First-principles data

DyPtSi (P6$_{3}$/mmc, #194) / PBE (remark: 4f moments left out) / total magnetic moment per atom: 0.00 μB per atom
NaYSn (P6$_{3}$/mmc, #194) / PBE / total magnetic moment per atom: 0.00 μB per atom
IrZnGa (Pmmm, #47) / r2SCAN / total magnetic moment per atom: 0.00 μB per atom
NaBC (P$\bar{6}$m2, #187) / r²SCAN+rVV10 / total magnetic moment per atom: 0.00 μB per atom
Ac4Cu3RhO12 (C2/m) / r2SCAN (remark: the magnetic order is undecided) / total magnetic moment per atom: 0.10 μB per atom
LaFe$_{2}$Co$_{3}$ (P6/mmm, #191) / PBE / total magnetic moment per atom: 1.48 μB per atom
Ru2O5 (C2/c) / r²SCAN+rVV10 / total magnetic moment per atom: 0.00 μB per atom
Na$_{5}$Zr$_{2}$F$_{13}$ (C2/m, #12) / r2SCAN / total magnetic moment per atom: 0.00 μB per atom
KMn4AsS3 (Amm2) / r2SCAN / total magnetic moment per atom: 0.00 μB per atom
MnF3 (C2/c) / HSE06 / total magnetic moment per atom: 0.00 μB per atom
LiNdS$_{2}$ (R$\bar{3}$m, #166) / r²SCAN+rVV10 (remark: 4f moments left out) / total magnetic moment per atom: 0.00 μB per atom
VTcCl$_{6}$ (P31m, #157) / r²SCAN+U / total magnetic moment per atom: 0.00 μB per atom
CsCdAs (P6$_{3}$/mmc, #194) / r2SCAN / total magnetic moment per atom: 0.00 μB per atom
ordered Ba$_{0.5}$Sr$_{0.5}$MnO$_{3}$ (P$\bar{6}$m2, #187) / r²SCAN+U / total magnetic moment per atom: 0.00 μB per atom
TlAlS$_{2}$ (C2/c, #15) / r2SCAN / total magnetic moment per atom: 0.00 μB per atom
Ti$_{3}$BiN (Cmcm, #63) / r2SCAN / total magnetic moment per atom: 0.00 μB per atom
Sr$_{2}$YTaO$_{6}$ (R$\bar{3}$, #148) / r2SCAN / total magnetic moment per atom: 0.00 μB per atom
GaGe2O5 (C2) / r2SCAN / total magnetic moment per atom: 0.00 μB per atom
T′-phase La$_{2}$CuO$_{4}$ / PBE / total magnetic moment per atom: 0.00 μB per atom
Ba$_{3}$NiO$_{5}$ (I4/mcm, #140) / r2SCAN / total magnetic moment per atom: 0.44 μB per atom
α-CoV2O6 (C2/m) / r2SCAN (remark: the magnetic order is undecided) / total magnetic moment per atom: 0.00 μB per atom [expt.: saturation moment per atom 0.5 μB (powder, in a saturating field, 2 K, SQUID-VSM)]
IrBi4TeI (C2/m) / r²SCAN+D4 / total magnetic moment per atom: 0.00 μB per atom
Li$_{2}$BaSn$_{2}$N$_{4}$ (C2/m, #12) / r2SCAN / total magnetic moment per atom: 0.00 μB per atom
CuGaF$_{6}$ (P4$_{2}$nm, #102) / r2SCAN / total magnetic moment per atom: 0.00 μB per atom
Sm$_{2}$ZrN$_{3}$ (P$\bar{3}$m1, #164) / PBE (remark: 4f moments left out) / total magnetic moment per atom: 0.00 μB per atom
CsRb4AuSn4 (I-4) / r2SCAN / total magnetic moment per atom: 0.00 μB per atom
LiCaIr (F$\bar{4}$3m, #216) / r2SCAN / total magnetic moment per atom: 0.00 μB per atom
AgMgO$_{2}$ (P4$_{2}$/mmc, #131) / r2SCAN / total magnetic moment per atom: 0.00 μB per atom
Mn$_{3}$Zn$_{2}$ (I4/mmm, #139) / r2SCAN / total magnetic moment per atom: 0.00 μB per atom
K$_{7}$Ni$_{4}$S$_{2}$F$_{7}$ (Cmmm, #65) / r2SCAN (remark: the magnetic order is undecided) / total magnetic moment per atom: 0.07 μB per atom
Ca$_{2}$HgO$_{3}$ (Amm2, #38) / r2SCAN / total magnetic moment per atom: 0.00 μB per atom
CsRhF$_{7}$ (C2/m, #12) / r2SCAN / total magnetic moment per atom: 0.33 μB per atom